crystal	space group	case	expt.	functional	remark	result
ScPt2In	P6_3/mmc, hexagonal	-	-	r2SCAN meta-GGA	-	density of states within about 0.2 eV of the Fermi level 0.567 states/eV per atom
IrRh2Pt	I4/mmm	-	-	DFT (PBEsol)	-	lowest optical phonon at the zone centre (negative if imaginary) 129.2 cm⁻¹; resistivity from phonons at 300 K (in the basal plane) 6.008 μΩ cm; resistivity from phonons at 300 K (along c) 8.980 μΩ cm; electron-phonon coupling constant λ 0.352; electrons' mean free path at 300 K 7.449 nm
tetragonal rutile SnO2	-	+1.5% (100) biaxial strain, out-of-plane dimension fixed	-	OFR2	-	energy relative to the unstrained cell 7.359 meV/atom; mean in-plane stress, positive in tension 6.445 GPa
Mn3MoRu2	P4/mmm, tetragonal	-	-	PET-OMat-S (machine-learned potential)	-	shear modulus (Hill average) 74.81 GPa; Young's modulus (Hill average) 197.5 GPa; elastic constant C11 241.3 GPa; elastic constant C12 168.0 GPa; elastic constant C13 149.5 GPa; elastic constant C33 232.1 GPa
CsInBr2	R-3m, rhombohedral	-	-	DFT (PBEsol)	doubtful	hole mass (harmonic mean over directions) 1.323 m_e
ZrOSe	P4/nmm, tetragonal	lattice parameters set to ZrOS values	-	MN15	-	calculated smallest direct gap 2.575 eV
Se5S3	P1, triclinic	at p = 2 GPa	-	rVV10	without LO-TO splitting	top optical phonon 384 cm⁻¹
luzonite (Cu3AsS4)	-	uniaxial [100] strain of +2%	-	MACE-MPA-0 (machine-learned potential)	-	energy relative to the unstrained cell 0.939 meV/atom; uniaxial stress, positive in tension 0.828 GPa
ordered GaP0.5As0.25Sb0.25	P-42m, tetragonal	-	-	PET-OMAD-S (machine-learned potential)	without LO-TO splitting	top optical phonon 330 cm⁻¹
MgScHf	P4/nmm, tetragonal	-	-	DFT (PBEsol)	-	bulk modulus 62 GPa
TaW2MoSi8	Pmmm, orthorhombic	-	-	r2SCAN meta-GGA	-	density of states within about 0.4 eV of the Fermi level 0.200 states/eV per atom
MgHg3SSe2Te	Cm	+1.2% biaxial strain in the (100) plane	-	SevenNet-l3i5+D3(BJ) (machine-learned potential)	-	lowest optical phonon at the zone centre (negative if imaginary) 15.09 cm⁻¹
KInMo2O8	P-3m1, trigonal	-	-	HSE06 hybrid DFT	-	calculated band gap 5.82 eV
Y2AgO2	I4/mmm	-	-	DFT (PBEsol)	-	lowest optical phonon at the zone centre (negative if imaginary) 71.83 cm⁻¹
PtNO2F6	Cmmm, orthorhombic	at p = 2 GPa	-	r2SCAN meta-GGA	-	net moment 0.10 μB per atom
AgCl	P63mc	-	-	DFT (PBEsol)	-	lowest optical phonon at the zone centre (negative if imaginary) 15.41 cm⁻¹
ordered Ge2.5Si0.5N4	F-43m, cubic	(111) biaxial strain, ε = +0.75%	-	r2SCAN meta-GGA	-	lowest optical phonon at the zone centre (negative if imaginary) 147.6 cm⁻¹; mean lattice thermal conductivity at 300 K 41.21 W/(m K); lattice thermal conductivity across the c axis at 300 K 40.65 W/(m K); lattice thermal conductivity along the c axis at 300 K 42.32 W/(m K); mean lattice thermal conductivity at 300 K with a single isotope of each element 43.34 W/(m K)
ordered SbSeBr0.75Cl0.25	P3m1, trigonal	-	-	HSE06+D3	-	highest zone-centre vibration of the computed cell 222.2 cm⁻¹; energy of mixing from SbSeCl and SbSeBr in the P3m1 structure 0.556 meV/atom
SrCdO2	Pnma, orthorhombic	-	-	SevenNet-0 (machine-learned potential)	-	shear modulus (Hill average) 39.31 GPa; Young's modulus (Hill average) 103.0 GPa; Poisson's ratio (Hill average) 0.310; longitudinal speed of sound in a polycrystal 4.831 km/s; transverse speed of sound in a polycrystal 2.536 km/s; elastic Debye temperature 336.8 K
ordered Hg0.2Zn0.8Te	R3m, rhombohedral	at p = 1.5 GPa	-	DFT (PBEsol)	-	calculated band gap 0.52 eV
RbLiGeF6	P312, trigonal	-	-	r2SCAN meta-GGA	doubtful	hole mass (harmonic mean over directions) 8.227 m_e
HfFeIrZn	F-43m, cubic	-	-	r2SCAN meta-GGA	doubtful: the run may have ended in a false, metastable or unconverged electronic or spin state	energy of formation -0.33 eV per atom
Zn3IrSn8	Pm-3m, cubic	-	-	r2SCAN meta-GGA	-	density 7.737 g/cm³; mean distance to the nearest neighbour 2.813 Å; lattice constant a 6.598 Å; mean distance from the Ir site to its 8 nearest neighbours 2.791 Å
tetragonal SrTiO3	I4/mcm	-	band gap 3.26 eV (perovskite, single crystal, 3 K, optical absorption)	DD-RSH-CAM	-	calculated smallest direct gap 4.436 eV